First-principles data

Compound	Symmetry	Case	measured	Method	Elastic Debye temperature [K]
La4ScGa3O12	#2	-	-	HSE06	515.6
SnPd2Cu	#123	-	-	PBEsol	301.4
MnNiSn	#63	-	-	PET-OMat-S (machine-learned potential)	236.4
In2STe2	#44	-	-	PBEsol	162.0
Ag7Ga	#69	-	-	PBEsol	203.8
NbNiMo4	Cmmm	on the lattice of NbWMo4	-	PBEsol	343.0
Si13C	#44	-	-	MACE-MPA-0 (machine-learned potential)	542.9
B27-TiB	-	-	Debye temperature 662 K (calorimetric, traces of TiB2, low-temperature specific heat)	PBEsol	979.7
TiSe2	Pa-3	-	TiSe2 (hexagonal layered, charge density wave state, P-3m1): Debye temperature 251 K (powder, calorimetric, heat capacity)	GFN1-xTB (tight binding)	318.4
Y2PtZn	P4/mmm	on the lattice of Y2NiZn	-	PBEsol	273.5
SrRuTeO6	#149	-	-	r2SCAN	402.8
MoSn2	#70	-	-	PBEsol	341.0
K2Ta2Se3S	#156	-	-	PBEsol	304.7
ScAg2AsS4	#10	-	-	PBEsol	269.6
VTiAs2	#26	cell parameters taken from VCrAs2	-	PBEsol	533.8
NbO2	#12	-	NbO2 (I41/a): Debye temperature 597 K (from elastic constants, from low-temperature ultrasonic elastic constants)	SevenNet-l3i5 (machine-learned potential)	358.6